| crystal | space group | experimental value | method | shear elastic modulus [GPa] | modulus of elasticity in tension [GPa] |
|---|---|---|---|---|---|
| AlYTe2Cl2 | P2/c, #13 | - | r2SCAN | 7 | 17 |
| Sc7YO7 | F-43m, #216 | - | r2SCAN | 86 | 220 |
| orthorhombic PdS2 | Pbca | - | r2SCAN+rVV10 | 27 | 69 |
| ordered Ga0.5Al0.5O | R-3m, #166 | - | r2SCAN | 134 | 320 |
| Sr2RuC18H18Br6 | P-1 | - | r2SCAN+rVV10 | 29 | 70 |
| Zn2Hg | Cmcm, #63 | - | r2SCAN+rVV10 | 27 | 70 |
| CoFeP2 | P21/c, #14 | - | r2SCAN | 145 | 356 |
| Ca2LaInTe4 | I4/mmm | - | r2SCAN | 21 | 53 |
| NaIn2S3 | Immm | - | r2SCAN+rVV10 | 35 | 88 |
| LiSbSe2 | Fd-3m | - | r2SCAN+rVV10 | 28 | 69 |
| SrInSn4 | Cmmm | - | PBEsol | 10 | 28 |
| ordered LuI0.5Br2.5 | C2, #5 | - | r2SCAN | 3 | 7 |
| KTlSe | P3m1 | - | r2SCAN+rVV10 | 8 | 21 |
| GaNi2O4 | Pmma, #51 | - | r2SCAN | 79 | 211 |
| spinel Zr3N4 | - | Zr3N4 (Pnma): Young's modulus = 171.5 GPa (film, mean of five paired hardness and modulus readings) | r2SCAN | 91 | 239 |
| POBr | P212121, #19 | - | r2SCAN+rVV10 | 8 | 19 |
| Al3IrHf2 | P21/m, #11 | - | r2SCAN | 55 | 145 |
| Cd2ZnAlSi2As5S | P1 | - | r2SCAN | 35 | 90 |
| Fe3O2F4 | P42/mnm, #136 | - | r2SCAN+U | 58 | 153 |
| Hf2FeCo | Fm-3m | - | r2SCAN | 83 | 211 |
| Mo7Sc2C9 | P-6m2, #187 | - | r2SCAN | 187 | 468 |
| AlBe2LiS4 | Pmn21, #31 | - | r2SCAN | 41 | 103 |
| SnZn2S2Cl4 | P-4m2, #115 | - | r2SCAN+rVV10 | 12 | 30 |
| Al2HfGe | I4/mmm, #139 | - | r2SCAN | 73 | 182 |
| Rb2TeO3 | P-3 | - | r2SCAN | 11 | 29 |
| BeCu2O3 | Pmmn, #59 | - | r2SCAN+U+rVV10 | 46 | 124 |
| Be4MgBa | P6/mmm, #191 | - | PBEsol | 33 | 81 |
| WB2S4 | R3m, #160 | - | r2SCAN+rVV10 | 46 | 109 |
| FeMn2H5 | P4/nmm, #129 | - | r2SCAN | 52 | 130 |
| Ba6SrYb2Al6O18 | Pnnm | - | r2SCAN | 53 | 135 |
| Ag2HgGeS4 | I-42m | - | r2SCAN | 16 | 44 |
| VZrCr2O6 | R3, #146 | - | r2SCAN | 88 | 232 |